DFT results

GeSi in P-6m2, hexagonal, +1.6% biaxial strain parallel to (0001), zero out-of-plane strain; PBE0; calculated smallest direct gap: 1.563 eV
Co4GeSi3 in R3, +1.5% biaxial strain in the (0001) plane; SevenNet-0 (machine-learned potential); volume per atom: 11 A^3/atom
Mn2PCl in P-6m2, on the lattice of Mn2AsCl; DFT-LDA; magnetization M: 0.0 μB/atom
H2Mg2SiO5 in Imm2; DFT (PBEsol); formation energy from the elements: -2.3 eV per atom
14H-CSi, (10-10) in-plane biaxial strain of +3%; MACE-MPA-0 (machine-learned potential); volume per atom: 11 A^3/atom [lab value: unstrained CSi (P3m1): volume = 10.35 Å³/atom (diffraction)]
MgO2Zn in Pm, monoclinic; PET-OMat-S (machine-learned potential); volume per atom: 10 A^3/atom
Fe9GePt2 in Cmmm, orthorhombic, uniaxially strained by -1% along [100]; DFT (PBE); maximum first-shell Pt–neighbour separation r_max: 2.653 Å; average lateral strain: 0.379 %
As2GaIn2P in Imm2, orthorhombic, (100) in-plane biaxial strain of +0.5%; DFT (PBE); a-axis length: 4.188 Å; unit-cell parameter b: 4.244 Å; unit-cell edge length c: 18.04 Å; D_calc: 4.974 g/cm^3; average nearest-neighbor distance: 2.559 Å; shortest bond length from As to its first coordination sphere: 2.529 Å
NbO4Sc in Cmmm, orthorhombic; DFT (PBE); calculated smallest direct gap: 2.159 eV [lab value: NbO4Sc (P2/c): optical gap = 4.8 eV (from a fit with excitons, not a Tauc plot, at room temperature, by diffuse reflectance, on a powder)]
N8NbZr7 in C2/m, monoclinic; SevenNet-l3i5 (machine-learned potential); volume per atom: 12 A^3/atom
LiGaO2 in P63/mmc; r2SCAN meta-GGA; formation energy from the elements: -2.0 eV per atom
Cs2MnFeF8 in P21/c; PBE+U; formation energy from the elements: -2.9 eV per atom
HfLiZr2 in Pmm2, orthorhombic, uniaxially strained by +1.5% along [001]; PW91; average DOS within approximately ±0.2 eV of the Fermi level: 1.224 states/eV per atom; Fermi velocity averaged over the Fermi surface: 2.499 10⁵ m/s
AlInN2 in P3m1, trigonal; HSE06 hybrid DFT; calculated smallest direct gap: 2.198 eV [lab value: Al0.5In0.5N (alloy, wurtzite, P63mc): optical gap = 2.56 eV (film, sputtered on sapphire, degenerate n-type 10^20-10^21 cm-3, Burstein-Moss shifted)]
GeO6Si2 in C222, orthorhombic, pressure: 12 GPa; HSE06 hybrid DFT; calculated smallest direct gap: 6.442 eV
La2MgO4 in I4/mmm, tetragonal, sheared by +1.5% between the [110] and [001] axes; r²SCAN+D4 (remark: doubtful); hole effective mass mh* harmonically averaged over directions: 1.742 m₀
rhombohedral BaO3Ti in R3m, rhombohedral, (0001) in-plane biaxial strain of +2%; AM05; hole effective mass mh* harmonically averaged over directions: 1.361 m₀; ΔE vs. the undeformed cell: 8.700 meV per atom; mean in-plane normal stress in the tension-positive convention: 5.404 GPa
BaSi2 in P-3m1, on the lattice of CaSi2; WC (remark: without LO-TO splitting); ω_max(Γ): 523 cm^-1 [lab value: BaSi2 (orthorhombic, Pnma): highest zone-centre phonon = 486 cm⁻¹ (film, Raman microscopy)]
S2Se2SnZr in C2, monoclinic, uniaxial [010] strain of +3%, laterally clamped; DFT (PBE); average nearest-neighbor distance: 2.470 Å; shortest bond length from Se to its first coordination sphere: 2.558 Å; maximum first-shell Se–neighbour separation r_max: 2.571 Å
Ga3In2Sb5 in R3m, rhombohedral, (0001) in-plane biaxial strain of -1%; SevenNet-l3i5 (machine-learned potential); ΔE vs. the undeformed cell: 1.271 meV per atom; mean in-plane normal stress in the tension-positive convention: -0.620 GPa
PbSe, two-dimensional (2D) nanosheet; DFT (PBEsol); calculated smallest direct gap: 2.057 eV
PtTe4Ti in P2/m, monoclinic; DFT-LDA (remark: doubtful: it includes the strain energy of another functional's geometry); formation energy from the elements: -0.4 eV per atom
Ge3N8Sn3 in R-3m, rhombohedral, (0001) in-plane biaxial strain of +2.25%; DFT (PBEsol); volume per atom: 12 A^3/atom
GeN2OSi in Cc, monoclinic, (100) in-plane biaxial strain of +1.5%; GLLB-SC; electron effective mass m*: 0.43 m₀